Calculations on CaNi2Si2 (I4/mmm) with PBEsol yield a lattice constant a of 3.948 Å, a lattice constant c of 9.579 Å, a density of 4.752 g/cm³ and a mean distance to the nearest neighbour of 2.438 Å. Experimentally, CaNi2Si2 (I4/mmm) has a = 3.987, c = 9.672 Å (diffraction).
With PBE, we obtain for sodium trifluorozincate (NaZnF3) (Cmcm) (at 16 gigapascals) a lattice constant a of 2.956 Å, a lattice constant b of 9.476 Å, a lattice constant c of 7.254 Å, a density of 4.753 g/cm³, a mean distance to the nearest neighbour of 2.034 Å and a mean distance from the Na site to its 6 nearest neighbours of 2.244 Å.
Calculations on CrTiHfN3 (I4mm) with PBEsol yield a lattice constant a of 3.049 Å, a lattice constant c of 12.80 Å, a density of 8.943 g/cm³ and a mean distance to the nearest neighbour of 2.034 Å.
Calculations on Ti7NiSi8 (Cm) (at 4 gigapascals) with PBE yield a lattice constant a of 9.856 Å, a lattice constant b of 7.181 Å, a lattice constant c of 6.477 Å, a density of 4.481 g/cm³, a mean distance to the nearest neighbour of 2.448 Å and a shortest distance from Si to its first shell of neighbours of 2.369 Å.
Calculations on α-titanium sesquioxide (under uniaxial strain of +1.5% in the [0001] direction) with PBEsol yield a lattice constant a of 5.020 Å, a lattice constant c of 14.10 Å, a density of 4.655 g/cm³, a mean distance to the nearest neighbour of 2.003 Å, a shortest distance from O to its first shell of neighbours of 2.003 Å and a longest distance from O to its first shell of neighbours of 2.060 Å. As measured, unstrained Ti2O3 (corundum type, R-3c) has a = 5.148, c = 13.63 Å. As measured, unstrained Ti2O3 (trigonal, R-3c) has a density of 4.6 g/cm³.
Calculations on WPO5 (Pnma) (under uniaxial strain of -1% in the [010] direction) with PBEsol yield a lattice constant a of 11.25 Å, a lattice constant b of 5.270 Å, a lattice constant c of 6.676 Å, a density of 4.947 g/cm³, a mean distance to the nearest neighbour of 1.623 Å and a shortest distance from O to its first shell of neighbours of 1.523 Å. As measured, WPO5 (Pnma) has a = 11.188, b = 5.228, c = 6.558 Å (single crystal, single-crystal X-ray diffraction at room temperature, on the paper's own axes).
Calculations on Mn6IrPt (P-6m2) with PBE yield a lattice constant a of 5.197 Å, a lattice constant c of 4.040 Å, a density of 12.60 g/cm³, a mean distance to the nearest neighbour of 2.434 Å, a shortest distance from Ir to its first shell of neighbours of 2.591 Å and a longest distance from Ir to its first shell of neighbours of 2.602 Å.
Calculations on CdZnSSe (P3m1) (at 1 gigapascals) with PBE yield a lattice constant a of 4.080 Å, a lattice constant c of 13.53 Å, a density of 4.920 g/cm³, a mean distance to the nearest neighbour of 2.461 Å, a shortest distance from Zn to its first shell of neighbours of 2.344 Å and a longest distance from Zn to its first shell of neighbours of 2.491 Å.
Calculations on lithium metathioborate (LiBS2) (P3m1) (under uniaxial strain of +1% in the [0001] direction) with LDA yield a lattice constant a of 3.284 Å, a lattice constant c of 6.188 Å, a density of 2.353 g/cm³, a mean distance to the nearest neighbour of 1.949 Å, a shortest distance from B to its first shell of neighbours of 1.756 Å and a longest distance from B to its first shell of neighbours of 1.756 Å.
With PBEsol, we obtain for Mn2Ni4HgSi (R-3m) a lattice constant a of 4.065 Å, a lattice constant c of 20.40 Å, a density of 9.784 g/cm³ and a mean distance to the nearest neighbour of 2.380 Å.
With PBEsol, we obtain for Ba2ZrTiO6 (Fm-3m) a lattice constant a of 8.146 Å, a density of 6.264 g/cm³, a mean distance to the nearest neighbour of 2.170 Å, a shortest distance from Ti to its first shell of neighbours of 1.978 Å and a longest distance from Ti to its first shell of neighbours of 1.978 Å.
With PBEsol, we obtain for GeSi7 (Cm) a lattice constant a of 12.82 Å, a lattice constant b of 3.869 Å, a lattice constant c of 6.695 Å, a density of 2.734 g/cm³, a mean distance to the nearest neighbour of 2.358 Å and a β of the conventional cell of 100.0 °.
Calculations on PdNiGeSi (Pm) with PBEsol yield a lattice constant a of 5.466 Å, a lattice constant b of 3.421 Å, a lattice constant c of 5.928 Å, a density of 7.965 g/cm³, a mean distance to the nearest neighbour of 2.358 Å and a β of the conventional cell of 90.40 °.
Calculations on W2ReO9 (P-3m1) ((0001) biaxial strain, ε = +1.6%) with PBEsol yield a lattice constant a of 5.453 Å, a lattice constant c of 6.444 Å, a density of 6.985 g/cm³, a mean distance to the nearest neighbour of 1.894 Å, a shortest distance from O to its first shell of neighbours of 1.888 Å and a longest distance from O to its first shell of neighbours of 1.926 Å.
Calculations on Hf2WMo3N6 (P3m1) (under uniaxial strain of +1.6% in the [0001] direction) with r2SCAN yield a lattice constant a of 2.912 Å, a lattice constant c of 17.45 Å, a density of 11.83 g/cm³, a mean distance to the nearest neighbour of 2.211 Å, a shortest distance from W to its first shell of neighbours of 2.200 Å and a longest distance from W to its first shell of neighbours of 2.206 Å.
With PBE, we obtain for wurtzite zinc(II) sulfide (P63mc) a lattice constant a of 3.846 Å, a lattice constant c of 6.307 Å, a density of 4.004 g/cm³, a mean distance to the nearest neighbour of 2.358 Å, a shortest distance from S to its first shell of neighbours of 2.358 Å and a longest distance from S to its first shell of neighbours of 2.362 Å. Measurements on ZnS (P63mc) find a = 3.84, c = 6.28 Å (wurtzite) and a density of 4.084 g/cm³ (wurtzite 2H, X-ray density).